Formula; Space group; Case; Functional; Remark; Magnetic moment per atom [μ_B/atom]; measured
MnPt3; P4/mmm; -; DFT (PBEsol); -; 0.00; MnPt3 (Pm-3m): saturation moment per atom 1.01 μB
Ni3Cd; I4/mmm; -; BEEF-vdW; -; 0.22; -
Co3FePdNi3; P4mm; -; r2SCAN meta-GGA; doubtful: the cell isn't fully relaxed; 1.39; -
Cr3NbHf2N6; P3m1; at 10 GPa; r2SCAN meta-GGA; -; 0.61; -
MnCoP; P4/nmm; -; r²SCAN+rVV10; -; 1.06; MnCoP (Pnma): net moment 1.01 μB/atom (from the magnetisation)
MgVO3; Cmcm; +1.6% biaxial strain parallel to (100); vdW-DF2; -; 0.20; -
Ca3Co2O6; R-3c; -; v2-sregTM; -; 0.34; saturation moment per atom 0.4182 μB (single crystal, 10 K, SQUID magnetometry)
U2RuGa8; P4/mmm; +0.8% [001] uniaxial strain; mBEEF; "not the ground state; doubtful"; 0.41; -
L12 Fe3Ga; Pm-3m; spins up-up-down; HSE06 hybrid DFT; -; 0.87; -
CoFeBi2O8; Cmmm; -; LDA+U; -; 0.71; -
LaCoSi2; Cmcm; -; HSE06 hybrid DFT; -; 0.20; -
UPd4Sn; F-43m; -; DFT (PBEsol); doubtful; 0.32; -
CuTaVO6; P-1; ordering with P-1 symmetry, 67% of pairs unlike; HSE06 hybrid DFT; not the ground state; 0.11; -
Sc4TiMnCo6; P-3m1; -; DFT (PBEsol); -; 0.09; -
Na2Co2TeO6; C2/m; -; r²SCAN+rVV10; -; 0.55; -
IrCo3Ag; R3m; -; BEEF-vdW; -; 1.16; -
Cr2AuSe4; Fd-3m; uudd state; DFT (PBEsol); -; 0.00; -
PtRuF6; P312; on the lattice of NiRuF6; r2SCAN meta-GGA; -; 0.00; -
KRbU2O6; Fm-3m; uniaxial ε_[111] = +3%, ε_⊥ = 0; HSE06 hybrid DFT; -; 0.20; -
Co8Pt; I4/mmm; -; WC; -; 1.48; -
BaV3O8; C2/m; -; DFT (PBEsol); -; 0.08; -
Ba2PtNiO6; Fm-3m; -; mBEEF; -; 0.40; -
CrAsSiO; Pmmn; udud magnetic order; PBEsol+SOC; -; 0.00; -
Ni; -; -; r²SCAN+rVV10; -; 0.70; saturation moment per atom 0.6 μB (bulk value)